First-principles data

PdZrF6 (R-3) (at 1.5 GPa) was studied in DFT (PBEsol), where its volume equals 14.2 Å^3/atom. K₂PbCd₂Te₄ (C2/m, monoclinic) (+1% uniaxial strain parallel to [100]) was studied in DFT (r2SCAN), where its volume equals 36.2 Å^3/atom. Ba₅Mg₆ (P6̄m2, hexagonal) was studied in SCAN+rVV10, where its volume equals 39.5 Å^3/atom. Within r2SCAN+rVV10, ordered SnS₀.₅Se₁.₅ (Pmn2₁, orthorhombic) is found to have a volume of 25.6 Å^3/atom. Rh4Pt6Ni2CuAu3 (P1) was studied in DFT (PBEsol), where its volume equals 14.3 Å^3/atom. Within r2SCAN+D4, C12Cl8N4O2 (C2/m) is found to have a volume of 15.9 Å^3/atom. Within DFT (PBEsol), LuInSn₂ (P4/nmm, tetragonal) is found to have a volume of 23.9 Å^3/atom. Within SevenNet-0 (machine-learned potential), UIrGa5 (P4/mmm) is found to have a volume of 18.3 Å^3/atom. In the lab, it shows a volume of 17.96 Å³/atom (diffraction).